At the HSE06 level, Rb$_{3}$Nb$_{3}$O$_{6}$(BO$_{3}$)$_{2}$ [P31m] shows a theoretical band gap of 4.0 eV. According to r²SCAN, tetragonal zircon BiVO$_{4}$ [I4$_{1}$/amd] has a hole mass in the heaviest direction of 1.90 mₑ, a holes' distance to the next band at their edge of 0.89 eV, an electrons' least distance to the next band, among the states near their edge of 0.34 eV, a holes' least distance to the next band, among the states near their edge of 0.68 eV, a distance from the electrons' edge to the other spin's of 0.00 eV and a distance from the holes' edge to the other spin's of 0.00 eV. At the r²SCAN level, LiReO$_{4}$·H$_{2}$O [P$\bar{1}$] shows a net moment of 0.0 μB/atom. According to an independent-particle absorption spectrum (r²SCAN+rVV10, shifted to HSE06's gap), Rb2Te2 [P-62m] (gap: HSE06, wavelength: 500, thickness: 500) has a theoretical height of the onset of absorption above the band gap of 1.95 eV, a spread of the onset of absorption between polarisations of 0.50 eV, an absorption coefficient at 500 nm of 0.23 per μm, a limiting solar efficiency of a film 500 nm thick of 4.4 %, a refractive index at 500 nm of 2.38 and a birefringence at 500 nm of 1.116. According to r²SCAN, Ba$_{2}$TeI$_{2}$ [R$\bar{3}$m] has an electronic permittivity of 3.92. According to HSE06, Li$_{3}$Zn$_{3}$PS$_{3}$ [Cmc2$_{1}$] has a theoretical band gap of 2.7 eV. At the r²SCAN level, LiAl(CN$_{2}$)$_{2}$ [C2/m] shows a static permittivity of 10. According to r²SCAN+rVV10, CaPtP [P6$_{3}$/mmc] has an energy of formation of -1.2 eV/atom. At the r²SCAN level, Tl$_{2}$ScInCl$_{6}$ [Fm$\bar{3}$m] shows an energy of formation of -1.6 eV/atom. According to r²SCAN, for the best-conducting or the mean polarisation, Sc$_{2}$In$_{6}$SnC [R$\bar{3}$m] has an energy of the lowest plasmon for the best-conducting or the mean polarisation of 11.99 eV. At the r²SCAN level, K$_{3}$RhAs [P4/nmm] shows a width of the hyperbolic range of photon energy of 0.00 eV, a chroma C* of 2, a lightness L* of 59, a redness a* of 0.00, a yellowness b* of 2 and a least plasma energy over polarisations of 1.40 eV. At the r²SCAN level, Zr$_{2}$Tc$_{3}$Mn [R$\bar{3}$m] shows a net moment of 0.6 μB/atom. Measurements on MgF2 (P42/mnm) find a band gap of 12.4 eV (reflectance). At the HSE06 level, fluorite-type MgF2 [Fm-3m] shows a theoretical least direct gap of 9.41 eV. At the HSE06 with spin-orbit coupling level, WOCl$_{4}$ [I4] shows an excess of the least direct gap over the band gap with spin-orbit coupling in HSE06 of 0.04 eV and a valley splitting of the valence edge in HSE06 of 16 meV. At the r²SCAN level, VIrGe [Pnma] shows an energy of formation of -0.5 eV/atom. At the GW (G0W0 from r²SCAN) level, LiSrSb [Pnma] (start: r²SCAN) shows a theoretical band gap of 1.6 eV. At the HSE06 level, YCuS2 [Pnma] shows a theoretical least direct gap of 2.75 eV. According to r²SCAN, CaOsB [P4/nmm] (wavelength: 1000, thickness: 10) has a yellowness b* of -13, a chroma C* of 14, a share of sunlight that a flat surface absorbs of 57 %, a transmittance of daylight through a film 10 nm thick of 72 %, a width of the hyperbolic range of photon energy of 0.00 eV and a contrast of the reflectance between polarisations at 1000 nm of 26 points. At the r²SCAN+rVV10 level, Li2ZnGeSe4 [Pc] shows an energy of formation of -0.9 eV/atom. At the HSE06 level, BaThF$_{6}$ [P$\bar{6}$m2] shows a theoretical band gap of 7.5 eV. According to r²SCAN+rVV10, CrSeBr [P4$_{2}$/mmc] has a volume of 23 Å³/atom. At the PBEsol level, LiMgF3 [R-3] shows a static permittivity of 8. According to r²SCAN+rVV10, RbIClF [Cm] has a net moment of 0.0 μB/atom. Experiment gives Ga2Te3 (α, cubic, F-43m) a hole mass of 0.23 m_e. At the r²SCAN+rVV10 level, Ga$_{2}$Te$_{3}$ [Imm2] shows a hole mass in the heaviest direction of 3.85 mₑ, a holes' distance to the next band at their edge of 1.75 eV, an electrons' least distance to the next band, among the states near their edge of 0.08 eV, a holes' least distance to the next band, among the states near their edge of 0.84 eV and a mean mass of the heavier carrier of 0.60 mₑ. At the HSE06 level, Y$_{2}$O$_{2}$(CO$_{3}$) [Cmcm] shows an energy of formation of -2.9 eV/atom. According to r²SCAN+rVV10, Li$_{2}$NiC [P6/mmm] has a volume of 12 Å³/atom. At the r²SCAN+rVV10 level, Pt$_{3}$Pb$_{2}$Te$_{2}$ [P$\bar{3}$m1] shows a share of sunlight that a flat surface absorbs of 37 %, a plasmonic quality −ε1/ε2 at 1064 nm of 0.58, a reflectance at 1064 nm of 71 %, a transmittance of daylight through a film 10 nm thick of 21 %, a contrast of the reflectance between polarisations at 1064 nm of 15 points and a ratio of the second-greatest to the greatest of the three principal plasma energies of 1. According to r²SCAN, K2NiF4-type Ba$_{2}$ZrS$_{4}$ has a density of 4.18 g/cm³, an energy above competing phases of -3 meV/atom and a cohesive energy of 5.31 eV/atom. According to PBEsol, HfBeSi [P6$_{3}$/mmc] has a volume of 14 Å³/atom. At the HSE06 level, Y$_{2}$SiO$_{4}$Se [Pbcm] shows a net moment of 0.0 μB/atom. According to HSE06, CaAsO2Cl [P21/m] has a theoretical band gap of 4.8 eV. At the r²SCAN+rVV10 level, Cr2GeSe4 [C2/m] shows an energy of formation of -0.6 eV/atom.